GaAl3P2Sb2 (Amm2, #38), uniaxially strained by -3% along [001]
functional: DD-RSH-CAM
theoretical Eg: 1.1 eV

CBrN (I4mm, #107)
functional: HSE06+D3(BJ)
remark: doubtful: it includes the strain energy of another functional's geometry
E_f: 0.4 eV atom⁻¹
experiment: CBrN (Pmmn): formation enthalpy = 32.5 kcal/mol (298 K, alkaline hydrolysis calorimetry)

Mg6Te5Se (C2/m)
functional: SevenNet-0 (machine-learned potential)
E_f: -0.9 eV atom⁻¹

Fe5Pb (Cmmm, #65)
functional: DFT (r2SCAN)
density of states N(E) averaged over approximately EF ± 0.2 eV: 0.663 states/eV per atom
spin polarization around the Fermi energy: -53.15 %
highest spin moment of any atom: 2.821 Bohr magnetons

Sr2V2O5 (Pmmm, #47)
functional: DFT (LDA)
remark: doubtful: it includes the strain energy of another functional's geometry
E_f: -3.1 eV atom⁻¹

PrVO3 (Pm-3m, #221)
functional: v2-sregTM
density of states N(E) averaged over approximately EF ± 0.2 eV: 1.561 states/eV per atom
spin polarization around the Fermi energy: 93.40 %
highest spin moment of any atom: 2.174 Bohr magnetons
experiment: PrVO3 (P21/c): ordered moment = 1.62 μB (single crystal, for Pr, 10 K, single-crystal neutron diffraction)

C2GeSi (R3m, #160), -3% biaxial strain parallel to (0001), zero out-of-plane strain
functional: rev-vdW-DF2
density of states N(E) averaged over approximately EF ± 0.2 eV: 0.212 states/eV per atom
E(ε) − E(0): 29.11 meV atom⁻¹
mean in-plane stress σ∥ (positive = tensile): -13.39 GPa

Pd6AgAuZn4 (I4/mmm)
functional: BEEF-vdW
remark: doubtful: it includes the strain energy of another functional's geometry
E_f: -0.4 eV atom⁻¹

Li2CdSiSe3Te (Cm, #8)
functional: PBEsol+U
harmonic mean of the directional hole effective masses: 0.909 m₀

chalcopyrite copper aluminium disulphide
functional: DFT (r2SCAN)
theoretical lowest direct bandgap: 2.296 eV
experiment: band gap = 3.49 eV (chalcopyrite)

Ga8N3As4Sb (P3m1)
functional: MACE-MPA-0 (machine-learned potential)
remark: without LO-TO splitting
highest phonon wavenumber at q = 0 (without LO–TO splitting): 498 cm-1

HfWO5 (Cm, #8)
functional: GAM
remark: doubtful: it includes the strain energy of another functional's geometry
E_f: -2.2 eV atom⁻¹

Fe4SiGe3 (Cm, #8), NM calculation
functional: rMS-RPBEl
remark: doubtful: it includes the strain energy of another functional's geometry
relative energy vs. the run started from ferromagnetic order: 207.0 meV per Fe atom

sodium hydroselenide (NaHSe) (C2/m, #12)
functional: HSE06+BSE
binding energy of the lowest zero-momentum exciton: 0.772 eV
EX (lowest bright state): 2.701 eV
energy at which optical absorption first reaches 10 per micrometre: 2.613 eV
optical reflectivity at a wavelength of 589 nm: 13.12 %
RI at 589 nm: 2.136

Cd3ZnS4 (R-3m)
functional: GW (G0W0 from r²SCAN)
theoretical lowest direct bandgap: 1.105 eV
median optical transition energy E_med: 5.581 eV

HgZn4Se2Te3 (R3m, #160)
functional: hybrid DFT (HSE06)
E_f: -0.6 eV atom⁻¹

Co2Pd6Ni (Fmmm, #69), +1.5% isotropic strain within the (001) plane
functional: EAM (force field)
E(ε) − E(0): 2.947 meV atom⁻¹
mean in-plane stress σ∥ (positive = tensile): 2.193 GPa

Pt4Cu3Ag2 (Imm2, #44)
functional: mBEEF
density of states N(E) averaged over approximately EF ± 0.2 eV: 0.704 states/eV per atom

InGaSb2 (P4/mmm, #123), uniaxially strained by +1% along [110]
functional: LDA (VWN)
density of states N(E) averaged over approximately EF ± 0.2 eV: 0.595 states/eV per atom
mean Fermi velocity ⟨vF⟩: 8.623 10⁵ m/s

HfZr2N (Cmmm)
functional: DFT (PBEsol)
remark: without LO-TO splitting
highest phonon wavenumber at q = 0 (without LO–TO splitting): 629 cm-1

Mn2Ti2CSi2 (I4/mmm), on the lattice of Mn2Zr2CSi2
functional: hybrid DFT (HSE06)
density of states N(E) averaged over approximately EF ± 0.2 eV: 0.337 states/eV per atom
spin polarization around the Fermi energy: -48.12 %
highest spin moment of any atom: 3.508 Bohr magnetons

As2WTe3 (P-3m1, #164)
functional: MS0
density of states N(E) averaged over approximately EF ± 0.4 eV: 0.517 states/eV per atom

SnPb4S2Te3 (I4mm, #107), +1.6% isotropic strain within the (001) plane
functional: rSCAN
theoretical lowest direct bandgap: 0.342 eV

Y6WO12 (R-3), at 12 GPa
functional: DFT (LDA)
theoretical Eg: 2.9 eV

Al2SbP (I-42d, #122), under 0.5 GPa
functional: DD-PBE0
theoretical Eg: 1.2 eV

MoSeTe (P1, #1)
functional: optPBE-vdW
density of states N(E) averaged over approximately EF ± 0.4 eV: 0.328 states/eV per atom

Pb5Se6 (C2/m, #12), at the lattice parameters of Sn5Se6
functional: hybrid DFT (HSE06)
theoretical Eg: 0.0 eV

Ti5CrMn6 (Immm, #71), uniaxially strained by +1.5% along [010]
functional: DFT (r2SCAN)
V/N: 13 A^3/atom

Zr2MoGe6 (C222, #21)
functional: BLYP
density of states N(E) averaged over approximately EF ± 0.2 eV: 0.365 states/eV per atom

SnRhF6 (R-3, #148)
functional: DFT (r2SCAN)
E_f: -2.1 eV atom⁻¹

Sn2Pb3Se2Te3 (Imm2, #44)
functional: hybrid DFT (HSE06)
theoretical lowest direct bandgap: 0.289 eV

MoRh2Pt (Pmm2, #25), +2.25% uniaxial deformation along [010], cell otherwise fixed
functional: DFT (r2SCAN)
mean nearest-neighbor separation: 2.721 Å
shortest bond length from Mo to its first coordination sphere: 2.709 Å
distance from Mo to its farthest first-shell neighbor: 2.786 Å